Calculated properties

Q: What does SevenNet-l3i5 (machine-learned potential) give for Ta3Hf3C2N in P3?
A: The volume is 15.0 A^3/atom.

Task: estimate the WC result for stishovite (silicon dioxide) (under 4 GPa).
Answer: volume 7.8 A^3/atom
Measurements on SiO2 (P42/mnm) at ambient pressure find a volume of 7.77 Å³/atom (diffraction).

Q: What does PBE+D3 give for orthorhombic perovskite magnesium metagermanate (uniaxially strained by +3% along [001])?
A: The volume is 9.8 A^3/atom.
As measured, unstrained MgGeO3 (C2/c) has a volume of 10.88 Å³/atom (293 K, diffraction).

Q: What does rigid-ion Morse (force field) give for ZrGeSi2O8 in C2/m ((001) in-plane biaxial strain of +2.4%)?
A: The volume is 9.9 A^3/atom.

Q: What does PBE give for ordered IrSi0.25Ge0.75 in I4mm?
A: The volume is 15.2 A^3/atom.

Task: estimate the r²SCAN result for HfZrO4 in P4/mmm.
Answer: volume 10.8 A^3/atom

Q: What does MACE-MPA-0 (machine-learned potential) give for CoNi3Si8 in Cmmm (+3% uniaxial strain along [001])?
A: The volume is 13.4 A^3/atom.

Q: What does SevenNet-0 (machine-learned potential) give for AlBiO4 in P-421m?
A: The volume is 11.9 A^3/atom.

Task: estimate the PBEsol result for SrPb in Cmcm (+1% uniaxial strain along [100]).
Answer: volume 35.6 A^3/atom
Experiment gives unstrained SrPb (Cmcm) a volume of 35.66 Å³/atom (diffraction).

Task: estimate the MACE-MPA-0 (machine-learned potential) result for Mg4ReN4 in P-43m ((001) in-plane biaxial strain of +3%).
Answer: volume 13.4 A^3/atom

Q: What does GFN1-xTB (tight binding) give for In3P2As in Imm2 (+4.5% uniaxial strain along [100])?
A: The volume is 27.4 A^3/atom.

Task: estimate the LDA result for SnSSe in P63mc.
Answer: volume 22.0 A^3/atom

Task: estimate the PBE result for CsCl-type LuAu ((111) in-plane biaxial strain of -3%).
Answer: volume 21.5 A^3/atom
Experimentally, unstrained LuAu (Pm-3m) has a volume of 21.35 Å³/atom (diffraction).

Q: What does GFN1-xTB (tight binding) give for NbW3S8 in P-6m2 (uniaxially strained by -2% along [0001])?
A: The volume is 16.6 A^3/atom.

Q: What does SevenNet-0 (machine-learned potential) give for Nb2CrSe4 in C2/m (+2% uniaxial strain along [100])?
A: The volume is 19.8 A^3/atom.
Measurements on unstrained Nb2CrSe4 (C2/m) find a volume of 19.17 Å³/atom (diffraction).

Q: What does PBE give for ordered Ba0.5Sr0.5Ga4 in C2/m (uniaxially strained by -1% along [100])?
A: The volume is 22.6 A^3/atom.

Q: What does PBE give for TaNbSe3 in P21/m (uniaxially strained by +1.5% along [010])?
A: The volume is 20.7 A^3/atom.

Q: What does PBE give for Sr2ZrTiO6 in Amm2?
A: The volume is 13.7 A^3/atom.

Task: estimate the PBEsol result for TaNb3As2P2 in Cm.
Answer: volume 16.3 A^3/atom

Task: estimate the CHGNet 0.3.0 (machine-learned potential) result for AgTlBi2O7 in I-4m2 (at 2.5 GPa).
Answer: volume 15.1 A^3/atom

Q: What does GFN1-xTB (tight binding) give for tungsten disulphide in P63/mmc ((0001) in-plane biaxial strain of +3%)?
A: The volume is 17.9 A^3/atom.
Experiment gives unstrained WS2 (P63/mmc) a volume of 17.68 Å³/atom (diffraction).

Task: estimate the PBE+D3(BJ) result for ordered Bi2S1.5Te1.5 in R3m (uniaxially strained by +1% along [1-100]).
Answer: volume 29.3 A^3/atom

Task: estimate the PET-OMat-S (machine-learned potential) result for GeSnSTe in P4/mmm.
Answer: volume 26.9 A^3/atom

Q: What does PBE+D3(BJ) give for ordered InAs0.75P0.25 in P-43m?
A: The volume is 28.1 A^3/atom.